{"formula": "CoCuAl", "sg": "P3m1", "case": "neutral Co vacancy, 27-atom cell, from the pure elements", "xc": "DFT-PBEsol", "defect formation energy [eV]": 1.27}
{"formula": "La₂Pd₃AuP₄", "sg": "C222", "xc": "r2SCAN+SOC", "density of states within about 0.4 eV of the Fermi level [states/eV per atom]": 0.329}
{"formula": "Ba₂WO₅", "sg": "Pnma", "experiment": "band gap 3.9 eV (powder, UV-vis diffuse reflectance)", "xc": "MN12-SX", "calculated widest gap near the Fermi level [eV]": 4.503, "calculated gap between filled and empty levels [eV]": 4.503}
{"formula": "D03 Fe₃Ge", "case": "substitutional silver on the germanium site (Ag_{Ge}), 1 out of 8", "xc": "v2-sregTM", "density of states within about 0.4 eV of the Fermi level [states/eV per atom]": 0.930, "spin polarisation near the Fermi level [%]": -41.36, "net spin moment of the cell [μB]": 52.15, "largest spin moment on one atom [μB]": 2.512}
{"formula": "Pt₂Ni₈Ga", "sg": "C2/m", "case": "(110) face, d_slab = 3.5 Å", "xc": "DFT-PBEsol", "density of states within about 0.2 eV of the Fermi level [states/eV per atom]": 1.668, "spin polarisation near the Fermi level [%]": -69.38, "largest spin moment on one atom [μB]": 0.728}
{"formula": "MgCdZn2O4", "sg": "P-42m", "case": "neutral Mg-on-Zn antisite, 32-atom cell", "xc": "DFT-r2SCAN", "calculated widest gap near the Fermi level [eV]": 1.424, "calculated gap between filled and empty levels [eV]": 1.424}
{"formula": "rock-salt CaO", "sg": "Fm-3m", "case": "Sc substituting for Ca, 6.25% Sc", "xc": "DFT-HSE06", "remark": "doubtful", "net spin moment of the cell [μB]": 0.250, "largest spin moment on one atom [μB]": 0.103}
{"formula": "ordered Ta₀.₅Nb₀.₅CuAl", "sg": "Amm2", "xc": "DFT-r2SCAN", "lattice constant a [Å]": 8.040, "lattice constant b [Å]": 5.047, "lattice constant c [Å]": 8.541}
{"formula": "ordered In₀.₂Al₀.₈As₀.₂Sb₀.₈", "sg": "R3m", "case": "(112̄0) face, d_slab = 4.3 Å", "xc": "DFT-HSE06", "calculated smallest direct gap [eV]": 2.188}
{"formula": "SrPdF₆", "sg": "R3̄m", "xc": "DFT-HSE06", "calculated smallest direct gap [eV]": 4.482, "hole mass (harmonic mean over directions) [m_e]": 4.178}
{"formula": "Co₃Ni₂Si₁₀", "sg": "I4/mmm", "case": "substitutional zinc on the silicon site (Zn_{Si}) (site 1 of 3), with 10% zinc", "xc": "DFT-PBEsol", "density of states within about 0.4 eV of the Fermi level [states/eV per atom]": 0.349}
{"formula": "SrAuF₄", "sg": "I4/mcm", "case": "substitutional chlorine on the fluorine site (Cl_{F}), 1 out of 16", "xc": "DFT-PBEsol", "density of states within about 0.4 eV of the Fermi level [states/eV per atom]": 0.438}